{"formula": "RhSi3As2", "sg": "#1", "case": "Ru_Rh center (site 1 of 2), 1 out of 6", "xc": "r2SCAN+rVV10", "calculated maximum bandgap in the neighbourhood of the Fermi energy [eV]": 0.544, "calculated electronic gap between occupied and empty levels [eV]": 0.000}
{"formula": "Al2Ga4As5Sb", "sg": "#1", "xc": "LDA", "calculated maximum bandgap in the neighbourhood of the Fermi energy [eV]": 0.285, "calculated electronic gap between occupied and empty levels [eV]": 0.285}
{"formula": "Ga4SeS3", "sg": "#12", "xc": "r2SCAN+rVV10", "calculated maximum bandgap in the neighbourhood of the Fermi energy [eV]": 1.844, "calculated electronic gap between occupied and empty levels [eV]": 1.844}
{"formula": "MnBaAs2O8", "sg": "#12", "case": "V_O× center (site 1 of 3), supercell size: 36 atoms", "xc": "r2SCAN", "remark": "not the ground state", "calculated maximum bandgap in the neighbourhood of the Fermi energy [eV]": 1.260, "calculated electronic gap between occupied and empty levels [eV]": 1.260}
{"formula": "Al3In2P2As3", "sg": "#5", "xc": "LC-ωPBE", "calculated maximum bandgap in the neighbourhood of the Fermi energy [eV]": 6.293, "calculated electronic gap between occupied and empty levels [eV]": 6.293}
{"formula": "AlGa7Se7S", "sg": "#156", "case": "Ge_Ga center (site 4 of 7), 1 out of 21", "xc": "HSE06+D3(BJ)", "remark": "doubtful", "calculated maximum bandgap in the neighbourhood of the Fermi energy [eV]": 0.668, "total magnetization of the cell [μ_B]": 1}
{"formula": "NiAl2O4", "sg": "Imma", "case": "neutral Li interstitial, 28-atom cell", "xc": "PBEsol", "remark": "doubtful: two programs disagree under PBEsol", "calculated maximum bandgap in the neighbourhood of the Fermi energy [eV]": 0.360, "calculated electronic gap between occupied and empty levels [eV]": 0.360, "experiment": "undoped NiAl2O4 (spinel, Fd-3m): optical gap 3.34 eV (ceramic, 298 K, direct-transition plot, UV-Vis absorption)"}
{"formula": "Zn4Mg3Se7", "sg": "#160", "xc": "TASK", "calculated maximum bandgap in the neighbourhood of the Fermi energy [eV]": 3.064, "calculated electronic gap between occupied and empty levels [eV]": 3.064}
{"formula": "Al8NP7", "sg": "P-4m2", "case": "neutral O interstitial, 64-atom cell", "xc": "GW (G0W0@r2SCAN)", "calculated maximum bandgap in the neighbourhood of the Fermi energy [eV]": 1.817, "calculated electronic gap between occupied and empty levels [eV]": 1.817}
{"formula": "monoclinic Cu2SiS3", "case": "Sn_Si center, 1 out of 6", "xc": "DD-RSH-CAM", "calculated maximum bandgap in the neighbourhood of the Fermi energy [eV]": 2.332, "calculated electronic gap between occupied and empty levels [eV]": 2.332, "experiment": "undoped Cu2SiS3 (Cc): band gap 2.56 eV (powder)"}
{"formula": "CuYCaSTe2", "sg": "#63", "xc": "LDA", "calculated maximum bandgap in the neighbourhood of the Fermi energy [eV]": 0.446, "calculated electronic gap between occupied and empty levels [eV]": 0.446}
{"formula": "AlCsTe3", "sg": "#14", "xc": "M08-SO", "calculated maximum bandgap in the neighbourhood of the Fermi energy [eV]": 4.099, "calculated electronic gap between occupied and empty levels [eV]": 4.099}
{"formula": "SrP", "sg": "#189", "xc": "PBEsol", "calculated maximum bandgap in the neighbourhood of the Fermi energy [eV]": 0.408, "calculated electronic gap between occupied and empty levels [eV]": 0.408}
{"formula": "rhombohedral BiFeO3", "sg": "R3c", "case": "B substituting for Fe, 1 in 8", "xc": "HISS", "calculated maximum bandgap in the neighbourhood of the Fermi energy [eV]": 4.168, "calculated electronic gap between occupied and empty levels [eV]": 4.168, "total magnetization of the cell [μ_B]": 5, "highest spin magnetic moment among all atomic sites [μ_B]": 4.149}
{"formula": "HfTi2SiO8", "sg": "Imm2", "case": "neutral Ti vacancy (site 2 of 2), 48-atom cell", "xc": "HSE06", "calculated maximum bandgap in the neighbourhood of the Fermi energy [eV]": 2.160, "calculated electronic gap between occupied and empty levels [eV]": 1.006, "total magnetization of the cell [μ_B]": 4}
{"formula": "FeLaCa2O6", "sg": "#148", "case": "H_i× center, supercell size: 40 atoms", "xc": "HSE06", "remark": "not the ground state", "calculated maximum bandgap in the neighbourhood of the Fermi energy [eV]": 2.082, "calculated electronic gap between occupied and empty levels [eV]": 2.082, "total magnetization of the cell [μ_B]": 13, "highest spin magnetic moment among all atomic sites [μ_B]": 3.354}